r2SCAN gives Y3Hf2Ge3 in P63/mcm, No. 193 an atomic volume of 22 Å^3/atom.
r2SCAN+rVV10 predicts that PaZr4Ti2MoSe16 in C2/m, No. 12 has an atomic volume of 25 Å^3/atom.
r2SCAN predicts that TlTiTe2 in P-3m1 has an atomic volume of 29 Å^3/atom.
r2SCAN gives CsSc24As20Te8 in P3m1, No. 156 an atomic volume of 26 Å^3/atom.
r2SCAN+rVV10 gives Ba2ZrTiS6 in Cm, No. 8 an atomic volume of 24 Å^3/atom.
r2SCAN predicts that BaCaZnGa2GeO8 in Pc, No. 7 has an atomic volume of 14 Å^3/atom.
HSE06 gives BeRh2O4 in Pnma, No. 62 an atomic volume of 10 Å^3/atom.
PBEsol gives Li2CoNiAl4 in P4/mmm, No. 123 an atomic volume of 13 Å^3/atom.
Experimentally, LiInF4 (Pbcn) has a volume of 11.54 Å³/atom (diffraction). r2SCAN predicts that LiInF4 in Pbcn has an atomic volume of 12 Å^3/atom.
Experimentally, AgSbO3 (Fd-3m) has a volume of 13.44 Å³/atom (298 K, diffraction). r2SCAN predicts that ilmenite-type silver antimonate has an atomic volume of 14 Å^3/atom.
r2SCAN gives V13S24 in C2/m, No. 12 an atomic volume of 18 Å^3/atom.
r2SCAN gives Mo3Al2C in P4132, No. 213 an atomic volume of 13 Å^3/atom.
rev-vdW-DF2 gives CuAl3Si2O9 in Cm, No. 8 an atomic volume of 11 Å^3/atom.
r2SCAN predicts that CaPoO3 in Pnma has an atomic volume of 15 Å^3/atom.
r2SCAN predicts that Cs2Ni(CN)4 in I4/mcm, No. 140 has an atomic volume of 21 Å^3/atom.
r2SCAN+rVV10 gives KLiAgSbSe4 in I-4, No. 82 an atomic volume of 27 Å^3/atom.